Calculated properties

Ti2ZnAl [P4/mmm]
functional: r2SCAN
rigidity modulus: 74 GPa
E: 182 GPa

Tb2Au2In [P4/mbm]
functional: r2SCAN+rVV10
rigidity modulus: 35 GPa
E: 94 GPa

Bi3 O12 Sb1 W2 [P1, #1]
functional: r2SCAN+U
rigidity modulus: 45 GPa
E: 107 GPa

Cu1 Ga3 Zr2 [Cm, #8]
functional: r2SCAN+rVV10
rigidity modulus: 79 GPa
E: 196 GPa

Ba1 Ga2 Pt2 [P2_1/c, #14]
functional: r2SCAN
rigidity modulus: 23 GPa
E: 64 GPa

Sb4 Se3 Te3 [Cm, #8]
functional: r2SCAN+rVV10
rigidity modulus: 20 GPa
E: 50 GPa

Al1 Rh7 [Fm-3m, #225]
functional: r2SCAN
rigidity modulus: 141 GPa
E: 359 GPa

V2AlN [P63/mmc], no spin
functional: r2SCAN+rVV10
rigidity modulus: 138 GPa
E: 334 GPa

Ca1 Ga2 Pd1 [Cmcm, #63]
functional: r2SCAN+rVV10
rigidity modulus: 32 GPa
E: 85 GPa

Ge2 Li5 Zn2 [P-3m1, #164]
functional: r2SCAN
rigidity modulus: 44 GPa
E: 102 GPa

Nb5Cu4Si4 [I4/m]
functional: r2SCAN
rigidity modulus: 108 GPa
E: 274 GPa

Cu2 Sn1 Te3 [Cc, #9]
functional: r2SCAN+rVV10
rigidity modulus: 23 GPa
E: 61 GPa

Lu2 Re3 Si5 [P4/mnc, #128]
functional: r2SCAN
rigidity modulus: 94 GPa
E: 240 GPa

Al7 Cu1 La2 [P4mm, #99]
functional: r2SCAN
rigidity modulus: 51 GPa
E: 127 GPa

CuAl2-type Zr2Ni
functional: r2SCAN
rigidity modulus: 18 GPa
E: 52 GPa
measured: Zr2Ni (I4/mcm): Young's modulus 76.82 GPa (polycrystal, film, nanoindentation)

Nb8 O48 Sb7 Ti8 Tl1 [P1, #1]
functional: r2SCAN
rigidity modulus: 52 GPa
E: 134 GPa